Calculations on Cs3Sr2H7 (I4/mmm, No. 139) with r²SCAN yield a theoretical energy band gap of 3.23 eV.

With HSE06, we obtain for titanium nitride fluoride (TiNF) (Pmmn, No. 59) a theoretical energy band gap of 1.76 eV.

With HSEsol, we obtain for Mg4Cd8Zn4Te15S (P1, No. 1) a theoretical energy band gap of 1.99 eV.

With DD-r2SCANH with spin-orbit coupling, we obtain for Mg3In2S6 (C2/m, No. 12) a theoretical energy band gap of 2.71 eV.

Calculations on Na2PdS2 (Cmc21) with HSE06 yield a theoretical energy band gap of 2.03 eV.

With HSE06+D3, we obtain for Ba2TaN3 (C2/c, No. 15) a theoretical energy band gap of 2.96 eV.

With r2SCAN+U, we obtain for perovskite LuGaO3 (Pnma) a theoretical energy band gap of 4.71 eV.

Calculations on Ga2SeS (P3m1) with an optimally tuned hybrid with spin-orbit coupling yield a theoretical energy band gap of 1.99 eV.

Calculations on Hg2CdTe3 (Cc, No. 9) with HSE06 yield a theoretical energy band gap of 0.48 eV.

Calculations on strontium indate (SrIn2O4) (Pnma, No. 62) with DD-RSH-CAM with spin-orbit coupling yield a theoretical energy band gap of 4.61 eV. As measured, it has a band gap of 3.6 eV (tunnel structure).

With r²SCAN, we obtain for Sr2Ge2Bi (Cmmm) a theoretical energy band gap of 0.00 eV.

With an optimally tuned hybrid with spin-orbit coupling, we obtain for MgZn3O4 (Pmn21) a theoretical energy band gap of 4.17 eV. Experimentally, Mg0.25Zn0.75O (alloy, wurtzite, P63mc) has a band gap of 3.8 eV (film, 300 K, optical absorption).